DFT results

Calculations on C4H14Br2N2 (space group P21/c) with r2SCAN+rVV10 yield a volume of 9.9 Å³/atom. Experimentally, it has a volume of 10.26 Å³/atom (293 K, diffraction).
With DFT-r2SCAN, we obtain for LiAm(CO3)2 (space group No. 15) a volume of 10.9 Å³/atom.
With DFT-r2SCAN, we obtain for LaSeF (space group P-6m2) a volume of 21.4 Å³/atom.
Calculations on Ba2CuZnO2Se2 (space group No. 156) with DFT-r2SCAN yield a volume of 22.6 Å³/atom.
Calculations on RbTi2SbO6 (space group No. 15) with DFT-r2SCAN yield a volume of 17.3 Å³/atom.
With r2SCAN+rVV10, we obtain for LiAg2NbSe4 (lithium silver niobium selenide) (space group No. 111) a volume of 28.7 Å³/atom.
With DFT-r2SCAN, we obtain for Pd2Se3 (space group C2/m) a volume of 21.0 Å³/atom.
Calculations on RaSr3Mn4O12 (space group P-6m2) with r2SCAN+U yield a volume of 12.2 Å³/atom.